- rock-salt BaSe in Fm-3m: rev-vdW-DF2 calculated minimum vertical band gap 2.310 eV [experiment: smallest direct gap 3.66 eV (NaCl structure, 2 K, at X)]
- cubic rubidium selenide, pressure: 1 GPa: r2SCAN calculated minimum vertical band gap 2.687 eV
- tetragonal ordered Mg0.5Hg0.5S in #115, at the lattice parameters of CdHgS2: HSE06@PBE calculated minimum vertical band gap 1.966 eV
- cubic zinc oxide in #216, (001)-plane biaxial strain: -0.75%: GW (G0W0 from PBE) calculated minimum vertical band gap 1.789 eV [experiment: unstrained ZnO (zinc blende, F-43m): band gap 3.27 eV]
- rhombohedral LiTe2Y in #166: GW (G0W0 from PBE) calculated minimum vertical band gap 3.029 eV
- tetragonal MgSe3Zn2 in #119: PBE+U calculated minimum vertical band gap 1.799 eV
- layered LiO2Rh, -0.8% strain applied along the [11-20] axis: AM05 calculated minimum vertical band gap 1.383 eV
- zinc-blende SiGe in F-43m, +0.5% biaxial strain in the (001) plane: PBE calculated minimum vertical band gap 1.588 eV
- trigonal ordered Sn0.25Si0.75 in #156, (0001)-plane biaxial strain: +2%, cell clamped out of plane: HSE06 calculated minimum vertical band gap 0.516 eV
- trigonal ordered Mg0.5Cd0.5Te in #156: PBEsol calculated minimum vertical band gap 1.285 eV
- rhombohedral potassium lanthanum sulfide in #166: PBEsol calculated minimum vertical band gap 2.749 eV
- RbYS2 in R-3m: LDA (VWN) calculated minimum vertical band gap 2.742 eV
- tetragonal BeS2Zn in #115, +1% strain along the [100] axis, no transverse cell relaxation: r2SCAN0 calculated minimum vertical band gap 5.100 eV
- Zn2STe in R3m, -1.5% uniaxial strain along [0001]: GLLB-SC calculated minimum vertical band gap 0.962 eV
- galena (lead sulfide): GW (G0W0 from PBEsol) calculated minimum vertical band gap 0.766 eV [experiment: smallest direct gap 0.41 eV (rocksalt, 300 K)]
- rhombohedral boron subarsenide in #166: HSE06 calculated minimum vertical band gap 3.577 eV [experiment: B6As (R-3m): smallest direct gap 3.46 eV (film, room-temperature spectroscopic ellipsometry)]
- rhombohedral NaSbTe2 in #166: PBEsol calculated minimum vertical band gap 1.041 eV [experiment: NaSbTe2 (alloy, Fm-3m): band gap 0.47 eV]
- CdS in P63mc, on the lattice of CdSe: HSE06 calculated minimum vertical band gap 1.920 eV [experiment: unstrained CdS (P63mc): band gap 2.5 eV]
- tetragonal Al2AsBP2 in #119: HSE06 calculated minimum vertical band gap 1.601 eV
- antifluorite sodium selenide in #225, (110)-plane biaxial strain: +2%: HSE06@PBE calculated minimum vertical band gap 2.785 eV
- rhombohedral zinc silicon nitride in #166, (11-20)-plane biaxial strain: +1%: PBEsol calculated minimum vertical band gap 2.679 eV
- CuAu-ordered Ga0.5Al0.5N: HSE06 calculated minimum vertical band gap 4.183 eV
- orthorhombic As2OSi2 in #36: PBE calculated minimum vertical band gap 1.427 eV
- cubic lithium sulfide, -2% strain applied along the [111] axis: GW (G0W0 from PBE) calculated minimum vertical band gap 6.135 eV